First-principles data

At the PBEsol level, a 2D slab of ordered GaTe₀.₅S₀.₅ (remark: doubtful) shows an ionization energy of 4.78 eV.

According to PBE+D3(BJ), the TlMg₂Ba (110) surface in Fm3̄m (8.1 Å thick film) (remark: doubtful) has a DOS near E_F (about ±0.2 eV) of 0.642 states/eV per atom.

At the PBE level, Sn₄As₃ in R3̄m (remark: doubtful) shows a DOS near E_F (about ±0.2 eV) of 0.359 states/eV per atom.

At the PBEsol level, a Mg_{Si} center (site 5 of 9) in ordered Ge₀.₁Si₀.₉ in R3m (1 out of 36) (remark: doubtful) shows a total magnetic moment per cell of 0.136 μ_B and a highest spin magnetic moment among all atomic sites of 0.014 μ_B.

According to PBEsol, ordered In₀.₄Sc₀.₆N in C2/m has a ΔH_f of -1.16 eV/atom.

At the PBE level, the (10-10) surface of AuCuSn2 in P-3m1 (14.7 Å film) (remark: doubtful: it includes the strain energy of another functional's geometry) shows a specific surface energy of 0.66 J m-2.

According to PBE+D3(BJ), Hf4S4Te3Se in P1 (remark: doubtful: it relaxed to a cell whose proportions differ from the given one's by over 8%) has an energy relative to the composition-weighted average of HfSSe and HfSTe in their C2/m forms of 4.671 meV/atom.

According to PBEsol, ordered Zr₀.₅Ti₀.₅O₂ in Pmma has a calculated bandgap of 2.06 eV. In experiments on Zr0.5Ti0.5O2 (alloy, Pbcn), the band gap is 3.65 eV (diffuse reflectance at room temperature).

According to PET-MAD-S 1.6 (machine-learned potential), the (112̄0) surface of aluminium diboride (AlB₂) in P6/mmm (7.5 Å thick film) has a specific surface energy of 2.42 J m-2.

According to PBE0, CuAgPO₄ in P2₁/c has a calculated widest DOS gap near the Fermi level E_F of 2.444 eV and a calculated HOMO-LUMO energy gap ΔE_HL of 1.308 eV.

At the MEAM (force field) level, the 9R metallic lithium (112̄0) surface in R3̄m (4.6 Å thick film) shows a specific surface energy of 0.40 J m-2.

At the LDA level, a 2D slab of ordered GeS₀.₅Se₀.₅ in Pmc2₁ (1-layer-thick film) shows a calculated bandgap of 0.97 eV. Measurements on bulk GeS0.5Se0.5 (alloy, Pnma) find a band gap of 1.28 eV (optical absorption).

At the PBE level, scheelite-type lead(II) tungstate shows a volume of 15.7 Å³/atom. Experimentally, it has a volume of 14.91 Å³/atom (diffraction).

At the HSE06 level, Mg4S2SeTe in Imma shows a calculated widest DOS gap near the Fermi level E_F of 1.526 eV and a calculated HOMO-LUMO energy gap ΔE_HL of 1.526 eV.

According to rev-vdW-DF2, a neutral v_{Fe} center (next to 8 Fe) in NiPtFe₆ in P4/mmm (32-site supercell, all Δμ = 0 relative to the elemental phases) (remark: doubtful: it includes the strain energy of another functional's geometry) has a defect formation energy of 1.82 eV.

According to WC, the AlGaNP (112̄0) surface in P3m1 (8.6 Å thick film) has an EA of 3.88 eV.

According to PBEsol, a (010) film of TiVS2 (about 12 Å thick (on the ordered crystal's own axes), with Cr for the outermost Ti) (remark: doubtful) has an electron work function of 3.60 eV.

According to PBEsol, an Au_{Ag} center in silver metaantimonate (AgSbO₃) in Fd3̄m (1 out of 8) has a calculated HOMO-LUMO energy gap ΔE_HL of 0.000 eV.

According to BLYP, Mo substituting for Fe in LiFeP in P4/nmm (1 in 8) (remark: doubtful: it includes the strain energy of another functional's geometry) has a substitution energy of 1.06 eV.

According to LDA (VWN), La3Sn in Pm-3m has a calculated bandgap of 0.00 eV.

At the PBE+D3(BJ) level, a S_{Se} center in trigonal elemental selenium (1 out of 27) shows a lattice parameter a of 4.059 Å, a c of 5.111 Å, a ⟨d⟩ from the doped site to its 2 NNs of 2.284 Å and a change in average atomic volume of -0.153 %.

At the r2SCAN level, the 3R-RhCuO₂ (112̄0) surface (7.7 Å thick film) shows an EA of 4.63 eV.

At the PBEsol0 level, HfSi₄C₅ in Imm2 shows a calculated bandgap of 2.26 eV.

At the PBEsol level, the NiTeSe (112̄0) surface in P3m1 (5.6 Å thick film) shows a DOS near E_F (about ±0.2 eV) of 0.738 states/eV per atom.